DFT results

compound; symmetry; system; measured; method; remark; result
tetragonal CHN; -; pressure: 3 GPa; -; HSE06+D3; -; change in cell volume -22.36 %
SnSi₂C; R3m, #160; -; -; DFT-PBEsol; -; cell volume per atom 17.9 Å³/atom
Li₂AgBiBr₆; R3, #146; -; -; DFT-PBEsol; -; "lowest zone-center optical phonon frequency (negative if imaginary) 39.93 cm-1; orientationally averaged electronic relative permittivity εr,∞ 5.114; mean long-wavelength refractive index 2.261; double refraction (ne − no) 0.005"
c-hafnium(IV) nitride; -; +1.5% uniaxial deformation along [110]; unstrained Hf3N4 (cubic (c-Hf3N4), I-43d): band gap 1.8 eV; LC-ωPBE; -; calculated minimum direct band gap 6.747 eV
LiAu₂ZnAl; P3m1, #156; -; -; DFT-PBEsol; -; "lowest zone-center optical phonon frequency (negative if imaginary) 71.47 cm-1; e-ph resistivity at 300 K (I ∥ ab) 10.84 uOhm cm; c-axis electron-phonon resistivity at 300 K 8.150 uOhm cm; dimensionless electron–phonon coupling λel-ph 0.454; conduction-electron mean free path at 300 K 11.39 nm"
AgRhTe₂; R3̄m, #166; -; -; MS1; -; ΔHf -0.29 eV/atom
MgPb3SnS5; R3m; -3.6% uniaxial strain along [0001]; -; DFT (r2SCAN); without LO-TO splitting; ω_max(Γ) 280 cm-1
SnSiO4; Cmmm; -; -; hybrid DFT (HSE06); -; calculated VBM–CBM gap 4.16 eV
Ta2CN; P-3m1; -; -; HSEsol+SOC; -; calculated VBM–CBM gap 0.00 eV
VMo3N4; P-6m2; +1.2% shear strain between [0001] and [1-100]; -; HISS; -; average DOS within approximately ±0.2 eV of the Fermi level 0.266 states/eV per atom
LaNiGe; I4₁md, #109; in the LaIrGe lattice; -; SCAN+rVV10; -; calculated VBM–CBM gap 0.00 eV
A15 Ta₃Au; Pm3̄n, #223; +1% (001) biaxial strain; unstrained Ta3Au (Pm-3n): volume 17.78 Å³/atom (diffraction); MACE-MPA-0 (machine-learned potential); -; cell volume per atom 17.6 Å³/atom
Pb₂Mg₂S₃Se; Pmm2, #25; -; -; r2SCAN+SOC; -; calculated VBM–CBM gap 0.89 eV
SrPdAu₄; P6̄m2, #187; -; -; SCAN+rVV10; -; average DOS within approximately ±0.2 eV of the Fermi level 0.252 states/eV per atom
Hf2TlN; P63/mmc; -; -; r2SCAN+SOC; -; cell volume per atom 16.9 Å³/atom
Rb₂NaAgTiSe₄; C222, #21; -; -; AM05; -; calculated VBM–CBM gap 1.41 eV